First-principles data

Crystal	Space group	Case	measured	Method	Volume [Å³/atom]
Cl1 F3 Li4	Pm-3m, #221	-	-	LAK	10.5
ZrSiC2	R3m	+1.5% uniaxial strain along [0001]	-	DFT-PBEsol	13.3
Al1 Ir1 Ni1 Ti1	P4mm, #99	-	-	DFT-PBE	13.7
Hf2 Pd1	I4/mmm, #139	-	volume = 19.48 Å³/atom (diffraction)	DFT-PBE	19.6
Li1 O2 Tl1	I4_1/amd, #141	-	-	SCAN	11.8
Cs3 F4 Rb1	Pm-3m, #221	-	-	PET-OMAD-S (machine-learned potential)	25.4
Zn2STe	P-4m2	+1.2% biaxial strain in the (001) plane	-	Stillinger-Weber (force field)	24.4
Cd1 Se2 Zn1	P3m1, #156	-	-	DFT (LDA)	24.2
antifluorite Rb2S	Fm-3m	+0.75% uniaxial strain along [001]	unstrained Rb2S (Fm-3m): volume = 37.31 Å³/atom (diffraction)	DFT-PBEsol	37.4
Mo2 Pt1 Rh1	P4mm, #99	-	-	PET-MAD-S 1.6 (machine-learned potential)	15.0
Ag1 Al1	P4/nmm, #129	-	Ag1 Al1 (R-3m): volume = 17.18 Å³/atom (diffraction)	DFT-PBEsol	16.2
Ge1 Si2 Sn1	Pmm2, #25	(001)-plane biaxial strain: +1.5%	-	PET-OMAD-S (machine-learned potential)	24.2
Co2ZrSi2	I4/mmm	-	-	DFT (LDA)	12.9
Hg1 S1 Te1 Zn1	R3m, #160	-	-	DFT-PBEsol	26.6
Hf1 Ni1 Si1	F-43m, #216	4 GPa	-	PET-OMat-S (machine-learned potential)	15.6
Al3 As4 Ga1	R3m, #160	-	-	DFT (LDA)	22.3
InGaN2	R3m	+3% uniaxial strain along [0001]	-	MACE-MPA-0 (machine-learned potential)	14.1
InAlP2	P-4m2	-	-	DFT-PBEsol	22.8
cubic perovskite lithium barium fluoride	-	8 GPa	-	rev-vdW-DF2	11.7
CrB-type calcium monosilicide	-	(001)-plane biaxial strain: -0.8%	unstrained CaSi (Cmcm): volume = 24.22 Å³/atom (diffraction)	PET-OMAD-S (machine-learned potential)	22.7
Lu1 Mg1	R-3m, #166	-	Lu1 Mg1 (Pm-3m): volume = 25.89 Å³/atom (diffraction)	DFT (LDA)	23.6
RuMo	P-3m1	-	-	DFT-r2SCAN	14.7
hexagonal diamond Sn	P63/mmc	-	Sn (I41/amd): volume = 27.05 Å³/atom (diffraction)	DFT-PBE	37.3
β1-Cu3Al	Fm-3m, #225	(001)-plane biaxial strain: +0.8%	-	PET-OMat-S (machine-learned potential)	12.4
B2 RuTi	Pm-3m	-	volume = 14.42 Å³/atom (diffraction)	DFT-PBEsol	14.1
B2 AgCd	-	uniaxial strain ε = +1.2% along [111]	unstrained AgCd (Pm-3m): volume = 18.46 Å³/atom (diffraction)	DFT (LDA)	17.2
Mo2 Nb1 Ti1	Cmmm, #65	-	-	AM05	15.9
IrRhCu6	P-6m2	-	-	DFT-PBE	12.7
AlB2-type titanium diboride	-	(0001)-plane biaxial strain: -3%	unstrained TiB2 (P6/mmm): volume = 8.59 Å³/atom (diffraction)	RPBE	8.3
C2 Mo1 W1	P-6m2, #187	-	-	SevenNet-l3i5 (machine-learned potential)	10.5
epsilon-zirconium dihydride	-	uniaxial strain ε = -3.6% along [100]	unstrained ZrH2 (I4/mmm): volume = 9.09 Å³/atom (diffraction)	DFT-r2SCAN	9.1
fluorite-type niobium dihydride	-	uniaxial strain ε = +2.4% along [001]	unstrained NbH2 (Fm-3m): volume = 7.92 Å³/atom (diffraction)	DFT-PBEsol	7.7